DFT results

Crystal & Space group & Case & Method & Result & lab value \\
\hline
HfPtSi & F-43m & - & PBEsol & isotropically averaged refractive index n(λ → ∞) 3.913; double refraction (ne − no) 0.000 & - \\
cubic LaIn3 & Pm-3m, #221 & +3% axial strain in the [110] direction & PBEsol & calculated band gap Eg 0.0 eV & unstrained LaIn3 (Pm-3m): band gap 0 eV (a metal, no gap) \\